First-principles data

K2CaTe2 (#72) | MGGAC | average electron effective mass 0.36 m0
ScOBr (#12) | rVV10 | largest normal-mode wavenumber at the simulation cell's Brillouin-zone center 590.9 cm-1
ZnAu2Al (P4/mmm) | HSE06 hybrid DFT | minimum optical phonon frequency ω_min at the Γ point (imaginary modes negative) 46.37 cm-1
Sn4Ge7Si (#156) | HSE06 hybrid DFT | computed bandgap energy 0.00 eV
TaNbSi2C4 (#156), -3% biaxial strain in the (10-10) plane | r2SCAN+rVV10 (remark: doubtful) | DOS within ~0.2 eV of E_F 0.313 states/eV per atom
LaIn2BiTe4 (#10), +2.4% biaxial strain in the (001) plane | SevenNet-l3i5 (machine-learned potential) | minimum optical phonon frequency ω_min at the Γ point (imaginary modes negative) 19.55 cm-1
Z phase (TaCrN) | r2SCAN meta-GGA (remark: doubtful) | DOS within ~0.4 eV of E_F 0.308 states/eV per atom
CdPbAsSb (#9) | TM (remark: doubtful: it includes the strain energy of another functional's geometry) | formation energy 0.17 eV per atom
Ag2Hg2P2Se5S3 (#1) | DFT (PBEsol) (remark: doubtful) | ⟨ε_∞⟩ 9.626 | n_avg (long-wavelength limit, mean over directions) 3.103
anhydrite II (CaSO4) | r2SCAN meta-GGA (remark: without LO-TO splitting) | highest optical phonon frequency at Γ 1152 cm-1 [expt.: highest zone-centre phonon 1160 cm⁻¹ (Raman)]
TaPt2 (#139) | DFT (PBEsol) | DOS within ~0.2 eV of E_F 0.410 states/eV per atom | ⟨v_F⟩ 5.142 10⁵ m/s | G_Hill 73.70 GPa | VRH-averaged elastic modulus E 203.1 GPa | elastic constant C11 319.9 GPa | elastic constant C12 298.4 GPa
SnS (#109) | BLYP (remark: without LO-TO splitting) | highest optical phonon frequency at Γ 183 cm-1
PtZn2 (#139), on the lattice of PtAu2 | r2SCAN meta-GGA | ρλ along the c-axis 7.481 10⁻¹⁶ Ω m²
AuSbO4 (#15) | DFT (PBEsol) (remark: without LO-TO splitting) | highest optical phonon frequency at Γ 689 cm-1
Li2BeSi (#216) | PET-OMAD-S (machine-learned potential) | G_Hill 51.87 GPa | VRH-averaged elastic modulus E 122.8 GPa | elastic constant C11 115.7 GPa | elastic constant C12 39.12 GPa | elastic constant C44 63.59 GPa | VRH Poisson's ratio 0.183
Sr2CaTe3 (#164) | r2SCAN meta-GGA | volume 36.0 A^3/atom
Al2PSb (#160), at 3 GPa | r2SCAN meta-GGA | volume 23.8 A^3/atom
PtNi5 (#187), -0.75% biaxial strain in the (0001) plane | DFT (PBEsol) | volume 11.4 A^3/atom
BaScGeF (P4/nmm), on the lattice of BaAlGeF | SevenNet-0 (machine-learned potential) | minimum optical phonon frequency ω_min at the Γ point (imaginary modes negative) 73.39 cm-1
TlCdAsCl6 (#149) | DFT-LDA | average electron effective mass 1.31 m0
AlIn3Ge2S2 (#5) | HSE06 hybrid DFT | formation energy -0.35 eV per atom
Ta3Sn (#223), -2.4% biaxial strain in the (001) plane | optB88-vdW | DOS within ~0.2 eV of E_F 1.102 states/eV per atom | strain energy E_s 21.06 meV/atom | average in-plane stress (tensile positive) -8.459 GPa
Na2AcYTeS3 (Pm) | HSE06 hybrid DFT | computed bandgap energy 2.68 eV
Ti2CuAg3 (#187), -1.5% biaxial strain in the (11-20) plane | HSE03 | volume 15.9 A^3/atom